Calculations on LiBrF6 [R-3] with GGA-PBE (remark: doubtful: it includes the strain energy of another functional's geometry) yield an energy of formation of -1.45 eV per atom.

With optB88-vdW, we obtain for Li2MgSnGe2 (lithium magnesium tin germanide) [R3m] ((0001)-plane biaxial strain: +0.8%) a density of states within about 0.2 eV of the Fermi level of 0.162 states/eV per atom.

Calculations on Cd5SSe2Te2 [R3m] with PET-OMat-S (machine-learned potential) yield a volume of 31.6 Å³ per atom.

With PET-OMAD-S (machine-learned potential), we obtain for the Ag-Zn compound Ag3Zn [Pm-3m] a shear modulus (Hill average) of 37.27 GPa, a Young's modulus (Hill average) of 100.5 GPa, an elastic constant C11 of 142.2 GPa, an elastic constant C12 of 94.74 GPa, an elastic constant C44 of 50.42 GPa and a Poisson's ratio (Hill average) of 0.348.

Calculations on Ca3MnO4 (calcium manganese oxide) [P4/mmm] with GGA-PBEsol (remark: not the ground state; without LO-TO splitting) yield a top optical phonon of 544 cm⁻¹.

With LDA, we obtain for InGaSeTe [P-6m2] (remark: doubtful: the gap is so narrow that the bands may be crossed or inverted) a computed smallest direct gap of 0.029 eV.

With BLYP, we obtain for ZrRu6Si6 (zirconium ruthenium silicide) [P6/mmm] a density of states within about 0.4 eV of the Fermi level of 0.930 states/eV per atom and a largest spin moment on one atom of 0.000 μB.

Calculations on Li4TaBiNb2O12 [R3] (uniaxial [0001] strain of +3%, laterally clamped) with PBE0@PBE yield a computed smallest direct gap of 4.202 eV.

Calculations on Au [Fm-3m] (at 2.5 GPa) with r²SCAN yield a density of states within about 0.2 eV of the Fermi level of 0.268 states/eV per atom and a mean Fermi velocity of 14.28 10⁵ m/s.

With GGA-PBE, we obtain for the Au-In-Sn-Bi compound Au7In3Sn2Bi3 [P3m1] a volume of 25.3 Å³ per atom.

With LDA, we obtain for mercurous bromide [I4_1/amd] a density of states within about 0.2 eV of the Fermi level of 0.642 states/eV per atom.

With B3LYP, we obtain for titanium orthosilicate [F-43m] a computed band gap of 5.93 eV.

Calculations on W6PtPd [P4/mmm] with PET-OMat-S (machine-learned potential) yield a bulk modulus of 256 GPa.

With WC, we obtain for Ag2CuSn [P3m1] (at 7.5 GPa) a density of states within about 0.2 eV of the Fermi level of 0.330 states/eV per atom.

Calculations on BaCaSb4 (barium calcium antimonide) [Pm] ((100)-plane biaxial strain: -3%) with GGA-PBEsol yield a density of states within about 0.2 eV of the Fermi level of 0.270 states/eV per atom, an energy relative to the unstrained cell of 10.90 meV/atom and a mean in-plane stress, positive in tension of -1.920 GPa.

Calculations on β-Ge3N4 [P63/m] (+1.6% uniaxial strain along [0001]) with GGA-PBE yield a static permittivity of 10.4. When Ge3N4 (phase not stated) is measured, the static permittivity is 6.5 (film).

Calculations on Ge5Si9 [R3m] ((10-10)-plane biaxial strain: +1%) with PET-MAD-S 1.6 (machine-learned potential) yield a volume of 21.3 Å³ per atom.

Calculations on CdSbSnI [Pmmn] (in the CdSbSnBr lattice) with RPBE yield a density of states within about 0.2 eV of the Fermi level of 0.379 states/eV per atom.

With rVV10, we obtain for WMoTe4 (tungsten molybdenum telluride) [Pmmn] an energy of formation of -0.08 eV per atom.

Calculations on FeCoNi2B4 (iron cobalt nickel boride) [Pmm2] with GGA-PBE yield a volume of 8.0 Å³ per atom.

With GGA-PBEsol, we obtain for HgZn3S4 (mercury zinc sulfide) [P3m1] (remark: doubtful) a static permittivity of 11.1.

With PBE+D3(BJ), we obtain for MgZnO2 [Cm] a hole mass (harmonic mean over directions) of 0.847 m_e.

Calculations on ReRu [P3m1] (-1.5% biaxial strain in the (0001) plane) with GGA-PBEsol yield a strain normal to the (0001) plane of 0.906 %.

With GGA-PBEsol, we obtain for the Li-Al-Bi compound Li3Al2Bi2 [C2/m] ((010)-plane biaxial strain: -1%) a density of states within about 0.2 eV of the Fermi level of 0.214 states/eV per atom, an energy relative to the unstrained cell of 1.401 meV/atom and a mean in-plane stress, positive in tension of -0.921 GPa.

Calculations on TiSi2C3 [I-4m2] ((001)-plane biaxial strain: +1%) with GGA-PBE yield a lowest optical phonon at the zone centre (negative if imaginary) of 217.5 cm⁻¹.

Calculations on NbW2Mo [Pmmm] (+2.25% shear strain between [100] and [001]) with GGA-PBEsol yield a density of states within about 0.2 eV of the Fermi level of 0.422 states/eV per atom, a mean Fermi velocity of 7.666 10⁵ m/s, an energy relative to the unstrained cell of 2.249 meV/atom and a shear stress of 2.179 GPa.

With optB88-vdW, we obtain for In4NPSb2 [R3m] a volume of 28.8 Å³ per atom.

Calculations on manganese(II) chloride [C2/m] ((001)-plane biaxial strain: +2.4%) with rev-vdW-DF2 yield a lattice constant a of 6.457 Å, a lattice constant b of 3.736 Å, a lattice constant c of 6.087 Å, a density of 3.043 g/cm³, a mean distance to the nearest neighbour of 2.542 Å and a shortest distance from Cl to its first shell of neighbours of 2.542 Å. Measurements on unstrained MnCl2 (scacchite, R-3m) find a density of 2.977 g/cm³ (given as specific gravity).

With GGA-PBE, we obtain for SrTiO3 [Pm-3m] (on the lattice of SrHfO3) a computed band gap of 1.57 eV. Experiment gives unstrained SrTiO3 (perovskite, Pm-3m) a band gap of 3.25 eV (ellipsometry).

With TPSS, we obtain for Ba2GaTaO6 [P4/mmm] (remark: doubtful) a hole mass (harmonic mean over directions) of 1.383 m_e.

With PBE+D3, we obtain for In2AlSb3 (indium aluminum antimonide) [I-4m2] a shear modulus (Hill average) of 23.14 GPa, a Young's modulus (Hill average) of 59.27 GPa, an elastic constant C11 of 81.28 GPa, an elastic constant C12 of 20.02 GPa, an elastic constant C13 of 34.40 GPa and an elastic constant C33 of 64.99 GPa.

With GGA-PBE, we obtain for Pb3Si3N8 [P-6] a density of 6.846 g/cm³, a mean distance to the nearest neighbour of 1.867 Å, a lattice constant a of 8.436 Å, a lattice constant c of 3.219 Å and a mean distance from the Pb site to its 4 nearest neighbours of 2.151 Å.